Computed values

[PBEsol] Bi2Te3 (space group No. 166), under an applied pressure of 3 GPa: V/N = 30.6 Å^3/atom; vs experimental value: Bi2Te3 (R-3m) at ambient pressure: volume 33.95 Å³/atom (diffraction)
[rev-vdW-DF2] V2CrTe6 (space group No. 12) (remark: doubtful): V/N = 24.5 Å^3/atom